Calculated properties

Task: estimate the MACE-MPA-0 (machine-learned potential) result for CrSn2 [P6422] (remark: not the ground state; without LO-TO splitting).
Answer: highest Γ-point phonon frequency 147 cm⁻¹

Q: What does DFT-PBEsol give for monoclinic zirconium titanate [#7] (strained +5.4% in shear between [001] and [010])?
A: The average distance from each atom to its closest neighbor is 1.909 angstrom, the shortest Ti nearest-neighbour distance is 1.828 angstrom and the distance from titanium to the furthest atom in its first coordination sphere is 2.124 angstrom.

In the lab, unstrained BeO (P63mc) shows a band gap of 10.6 eV.
Task: estimate the GW (G0W0 from PBE) result for wurtzite beryllia [#186] (biaxially strained by +1.2% in the (0001) plane).
Answer: calculated band gap 9.87 eV

In experiments on Ta2O5 (Pmmm), the volume is 12.73 Å³/atom (diffraction).
Task: estimate the PET-OMAD-S+D3(BJ) (machine-learned potential) result for orthorhombic tantalum(V) oxide [#25].
Answer: volume per atom 12.2 A^3/atom

Task: estimate the DFT-PBE result for trigonal TaNbVN3 [#156] (biaxially strained by +3.6% in the (0001) plane).
Answer: volume per atom 10.9 A^3/atom

Q: What does DFT (LDA) give for tetragonal Ge2SnSe2Te [#139]?
A: The E_form is -0.16 eV/atom.

Task: estimate the DFT-HSE06 result for MoSeTe [P-6m2] (+0.75% biaxial strain in the (0001) plane).
Answer: calculated lowest direct band-gap energy E_dir 1.442 eV

Task: estimate the DFT-PBE result for rhombohedral In5Al2P4As3 [#160].
Answer: E_form -0.29 eV/atom

Q: What does PBE0@PBE give for cubic caesium silver antimony chloride (uniaxially strained by -3% along [001], zero transverse strain)?
A: The calculated band gap is 2.85 eV.

Task: estimate the vdW-DF result for tetragonal Sn2Si3Ge5 [#119].
Answer: volume per atom 26.7 A^3/atom

Task: estimate the MEAM (force field) result for MnFeNi6 [P4/mmm] (+2% biaxial strain in the (001) plane, other dimensions held).
Answer: strain-induced change in total energy 10.58 meV atom⁻¹ and mean in-plane stress (negative in compression) 7.154 GPa

Q: What does DFT-PBEsol give for tetragonal PtHg2 [#123]?
A: The calculated band gap is 0.00 eV.